- ZrFeCoGa in F-43m: RPA@r²SCAN formation energy -0.36 eV atom⁻¹
- Mn$_2$FeGa in F-43m: mBEEF (remark: doubtful) formation energy 0.04 eV atom⁻¹
- HfZrNi8As4 in Cmmm: r2SCAN formation energy -0.56 eV atom⁻¹
- ordered Rb$_{0.5}$K$_{0.5}$PbP in P3m1: PET-MAD-S 1.6 (machine-learned potential) formation energy -0.42 eV atom⁻¹
- Os$_4$Au$_5$ in I4/mmm: PET-OMat-S (machine-learned potential) formation energy 0.48 eV atom⁻¹
- KGaSnS$_4$ in I-4: HSE06 formation energy -0.81 eV atom⁻¹
- orthorhombic CsPbBr$_3$ in Pnma: HSE06 formation energy -1.47 eV atom⁻¹
- ordered Ba$_{0.5}$Ca$_{0.5}$TiO$_3$ in P4/mmm: SevenNet-0 (machine-learned potential) formation energy -3.11 eV atom⁻¹
- Mg$_2$Zn$_3$S$_2$O$_3$ in P1: HSE06 formation energy -1.61 eV atom⁻¹
- melanothallite (Cu$_2$OCl$_2$): r2SCAN formation energy -0.68 eV atom⁻¹; vs expt.: formation enthalpy -384.6 kJ/mol, or -0.7973 eV/atom (298 K)
- Ta3PdNi2 in P4/mmm: SOGGA11 formation energy -0.22 eV atom⁻¹
- UCuAs2 in P4/nmm: SCAN+rVV10 (remark: doubtful: it includes the strain energy of another functional's geometry) formation energy -0.45 eV atom⁻¹
- Mn3Co4 in I4mm: PET-OMat-S (machine-learned potential) formation energy 0.04 eV atom⁻¹
- CeRuCo in Imma: PBEsol formation energy -0.24 eV atom⁻¹
- ordered Cd$_{0.5}$Hg$_{0.5}$S$_{0.25}$Te$_{0.75}$ in P3m1: LDA formation energy -0.25 eV atom⁻¹
- Ti3Rh4Ni in P4/mmm: MS1 (remark: doubtful: it includes the strain energy of another functional's geometry) formation energy -0.70 eV atom⁻¹